Calculated properties

Crystal; Space group; Case; Method; Remark; Result; measured
cubic LuNi₄Ge; #216; -; rMS-RPBEl; -; volume 13.2 Å³ per atom; -
monoclinic IrMnTe₄; #10; -; r2SCAN+SOC; -; "D(E) averaged from about 0.2 eV below to about 0.2 eV above E_F 0.383 states/eV per atom; largest single-site spin moment (m_max) 3.629 μ_B; maximum on-site orbital magnetic moment (absolute value) 0.034 μ_B"; -
monoclinic Na₂CoSnO₄; #10; -; PBEsol; -; formation energy from the elements -1.46 eV/atom; -
TaNiB; Cmcm; -; BEEF-vdW; doubtful: it includes the strain energy of another functional's geometry; formation energy from the elements -0.61 eV/atom; -
rhombohedral Ba₂GaAl; #160; -; PBEsol; -; "unit cell dimension a 4.436 Å; lattice parameter c 27.05 Å; theoretical density 4.014 g/cm^3; average nearest-neighbor distance 3.030 Å"; -
orthorhombic Sr₂IrPtN₂; #47; -; r²SCAN; -; volume 18.7 Å³ per atom; -
monoclinic Cd₆Te₃S₂Se; #8; -; r²SCAN; -; "hole effective mass (harmonic mean over directions) 0.287 m_0; ω_max(Γ) of the simulation cell 258.7 cm^-1; ΔH_mix relative to Cd₆S₅Se (P31m) and Cd₆Te₅Se (P31m) 17.57 meV/atom"; -
rhombohedral Ca₂Pd₃Si; #166; -; HSE06; -; formation energy from the elements -0.91 eV/atom; -
orthorhombic Ti₅Mo; #65; -; r²SCAN; without LO-TO splitting; highest optical phonon frequency at Γ 258 cm^-1; -
trigonal Ag₂InAlO₄; #164; -; PBEsol; without LO-TO splitting; highest optical phonon frequency at Γ 681 cm^-1; -
orthorhombic Ru₄NiPdAl₄; #38; -0.5% uniaxial strain parallel to [001]; PBEsol; -; min. optical phonon freq. at Γ (imag. as negative) -47.82 cm^-1; -
monoclinic Ca₆S₅Se; #12; -; HSE06; -; calculated minimum direct energy gap 3.953 eV; -
Sc2S3; C2/m; -1.5% uniaxial strain along [010]; r²SCAN; -; "min. optical phonon freq. at Γ (imag. as negative) 85.34 cm^-1; mean high-frequency relative permittivity 7.196; static refractive index n(0) averaged over directions 2.683"; -
CaRh3GaGe; P-6m2; -; PET-OMAD-S (machine-learned potential); -; min. optical phonon freq. at Γ (imag. as negative) 62.49 cm^-1; -
K2SnMg2Te4; C2/m; on the lattice of Tl2SnMg2Te4; mBJ; -; calculated minimum direct energy gap 1.545 eV; -
orthorhombic HgZn₄Se₄Te; #44; -; LDA; -; CBM effective mass 0.05 m_0; -
VB; I41/amd; -; LDA; doubtful: it includes the strain energy of another functional's geometry; ΔE relative to Cmcm 9.63 meV/atom; -
kagome FeGe; -; +1.5% isotropic strain within the (101̄0) plane; r²SCAN; -; "lattice parameter c 4.172 Å; theoretical density 7.069 g/cm^3; average nearest-neighbor distance 2.504 Å; minimum first-shell distance around Ge 2.490 Å; longest Ge bond length in the first coordination shell 2.540 Å; strain perpendicular to the (101̄0) plane -0.682 %"; unstrained FeGe (P6/mmm): a = 5.002, c = 4.055 Å
orthorhombic VZn₃; #63; -; vdW-DF-cx; -; "D(E) averaged from about 0.2 eV below to about 0.2 eV above E_F 0.612 states/eV per atom; electron spin polarization in an energy window around E_F -18.95 %; largest single-site spin moment (m_max) 0.654 μ_B"; -
rhombohedral CdHgSe₂; #160; -; TPSS; doubtful: it includes the strain energy of another functional's geometry; formation energy from the elements -0.16 eV/atom; -
hexagonal LaAuPb; #186; -; HSE06; -; "elastic stiffness constant C44 45.85 GPa; Poisson's ratio (Voigt–Reuss–Hill average) 0.263; polycrystalline P-wave velocity 3.275 km s⁻¹; S-wave velocity of the polycrystalline material 1.856 km s⁻¹; θ_D from the mean sound velocity 204.5 K"; -
monoclinic LaTe₂; #12; -; LDA; -; formation energy from the elements -1.25 eV/atom; -
RaMgPH; P3m1; -1% biaxial strain in the (0001) plane; PBEsol; without LO-TO splitting; highest optical phonon frequency at Γ 961 cm^-1; -
SnSiGe2; P-4m2; -2.25% biaxial strain in the (001) plane; GFN1-xTB (tight binding); -; "elastic strain energy 6.507 meV/atom; mean in-plane stress (negative in compression) -1.915 GPa"; -